r2SCAN meta-GGA run on Ba4Hf3SnO12 (P4/mmm) (remark: doubtful: two programs disagree under PBEsol) finished: static dielectric constant = 31
r2SCAN+D3(BJ) run on tetragonal germanium oxide, uniaxial strain ∥ [110]: +2%, transverse dimensions constant finished: static dielectric constant = 14 [experimental value: unstrained GeO2 (P42/mnm): static permittivity 14.5 (single crystal, in the basal plane, infrared reflectance)]
r2SCAN meta-GGA run on ordered Ba0.5Ca0.5Se (P63/mmc, hexagonal), in the BaCaS2 lattice finished: static dielectric constant = 10
DFT (PBEsol) run on half-Heusler TiPtGe (F-43m, cubic), ε_[110] = +1.5%, uniaxial finished: static dielectric constant = 24
DFT (PBEsol) run on Ba3La2Y2O9 (R3, rhombohedral) finished: static dielectric constant = 25
r2SCAN meta-GGA run on YAsO3 (R3m) finished: static dielectric constant = 7
DFT (PBEsol) run on Y2C3N6 (C2/m), +1.2% biaxial strain in the (001) plane finished: static dielectric constant = 11
r2SCAN meta-GGA run on Sr2ScTaO6 (R-3, rhombohedral) finished: static dielectric constant = 40
r2SCAN meta-GGA run on Sc4Se3STe2 (C2, monoclinic), biaxially strained by -1% in the (010) plane finished: static dielectric constant = 20
DFT (PBEsol) run on CdAlPS (R3m, rhombohedral) finished: static dielectric constant = 10
SOGGA run on Li5PS (P4/mmm, tetragonal) finished: static dielectric constant = 14
DFT (PBEsol) run on lithium aluminum diselenide (P-4m2, tetragonal) finished: static dielectric constant = 8
DFT (PBEsol) run on SrSnF6 (P312), +1.8% shear strain between [11-20] and [1-100] finished: static dielectric constant = 6
r2SCAN meta-GGA run on In2PbI6 (R3, rhombohedral) finished: static dielectric constant = 15
r2SCAN meta-GGA run on vacancy-ordered double perovskite cesium tin(IV) bromide finished: static dielectric constant = 6
DFT (PBEsol) run on Sr6STeSe4 (C2/m) finished: static dielectric constant = 12